[LDA] zincblende GeSi (110) in F-43m, no. 216, 21.8 Å film, hydrogen-capped: ionization energy = 4.25 eV
[PBEsol] Cd6SSe5 in P3m1, As substituting for Se (site 3 of 5), 1 in 15: substitution energy = 2.01 eV
[revPBE+D3(BJ)] CaBi2 in Cmcm, (001) surface, 11.3 Å film: work function = 3.69 eV
[vdW-DF] 3R-S₂W in R3m, no. 160, two-dimensional crystal, 1 layer: mean electron effective mass = 0.34 m_e
[HSE06@PBE] rutile O₂Sn (100) in P4₂/mnm, no. 136, 7.2 Å film: calculated smallest direct gap = 3.156 eV; vs measured: O2Sn (P42/mnm): band gap 3.5 eV (n-type electrode)
[PBE+D3(BJ)] TaWMo2S8 in Pmm2: lattice constant a = 3.191 Å, lattice constant b = 11.96 Å, lattice constant c = 5.535 Å
[PBE] BaSi in Cmcm, (001) surface, 12.5 Å film: work function = 2.40 eV
[PBE] CdZnTe2 in P3m1, (11-20) surface, 11.3 Å film: electron affinity = 3.80 eV
[PBEsol] Cu₂In₂S₃Se in C2, no. 5, Ni-for-Cu substitution (NiCu), 1 in 8: lattice constant a = 12.46 Å, lattice constant b = 5.549 Å, lattice constant c = 5.542 Å, mean distance from the doped site to its 4 nearest neighbours = 2.240 Å, change in volume per atom = -0.402 %
[PET-OMAD-S+D3(BJ) (machine-learned potential)] SSeZn₂ in P3m1, no. 156, neutral Zn self-interstitial (Znᵢ), 36-atom cell, from the pure elements: formation energy = 2.61 eV
[PBE] BaCaAl4Ga4 in Cmmm: density = 4.281 g/cm³, mean distance to the nearest neighbour = 2.779 Å, lattice constant a = 6.259 Å, lattice constant b = 11.18 Å, lattice constant c = 6.254 Å, mean distance from Al to its 4 nearest neighbours = 2.673 Å
[PW91] stishovite (SiO2) in P42/mnm: calculated smallest direct gap = 5.078 eV; vs measured: optical gap 8.75 eV (single crystal, 290 K, optical absorption threshold)
[PET-MAD-S 1.6 (machine-learned potential)] Pb3S2Se in P-3m1, (11-20) surface, 6.3 Å film: surface energy = 0.62 J/m2
[PBEsol] CoSb₃ (cobalt antimonide) in Im-3, no. 204, neutral Sb monovacancy (VSb), 32-atom cell, Sb-rich (remark: doubtful): formation energy = 3.17 eV
[PBEsol] Fe₂O₃ (iron oxide) in R-3c, no. 167, (10-11) surface plane, 5.8 Å film: work function = 5.20 eV; vs measured: Fe2O3 (γ, spinel type, Fd-3m): work function 3.9 eV
[r2SCAN+D3(BJ)] S₃Se₄Sn₄Te in P3m1, no. 156: calculated band gap = 0.85 eV